Calculated properties

Al3Au2Ga3Ir2 [#6], +1.6% [001] uniaxial strain
functional: GGA-PBE
density of states within about 0.2 eV of the Fermi level: 0.212 states/eV per atom

TaTiN2 [P4/mmm], +1.6% biaxial strain in the (001) plane
functional: GGA-PBEsol
density of states within about 0.2 eV of the Fermi level: 0.423 states/eV per atom
mean Fermi velocity: 8.678 10⁵ m/s

hexagonal GaN
functional: GGA-PBEsol
volume: 11.8 Å³ per atom
expt.: volume 11.52 Å³/atom (diffraction)

FePb2TaO6 [C2/m]
functional: DFT-LDA
largest spin moment on one atom: 3.940 μB
expt.: FePb2TaO6 (alloy, R3m): ordered moment 3.08 μB (for Fe, 10 K, neutron powder diffraction)

Co4NiSi10 [#166], under biaxial strain of +1.6% in the (10-10) plane
functional: r²SCAN
volume: 12.8 Å³ per atom

C2N4Nb3Ta3 [#6], under biaxial strain of -1.5% in the (010) plane
functional: PET-OMat-S (machine-learned potential)
volume: 11.6 Å³ per atom

MoO6TeZn, 2D slab
functional: r²SCAN
electron affinity: 4.76 eV

NbSe2, 2D slab, in-plane εxx = εyy = -1.2%
functional: GFN1-xTB (tight binding)
remark: without LO-TO splitting
highest zone-center phonon: 276 cm⁻¹